DFT results

PBEsol run on rock-salt RbCl finished: V/N = 35.0 Å³/atom; vs measured: volume 35.60 Å³/atom (diffraction)